cobalt phosphorus trisulfide (C2/m, monoclinic) / r²SCANh / calculated band gap 2.3 eV
mullite-type Bi<sub>2</sub>Ga<sub>4</sub>O<sub>9</sub> / PBE / mean atomic volume 14 A^3/atom [measured: volume 12.27 Å³/atom (293 K, diffraction)]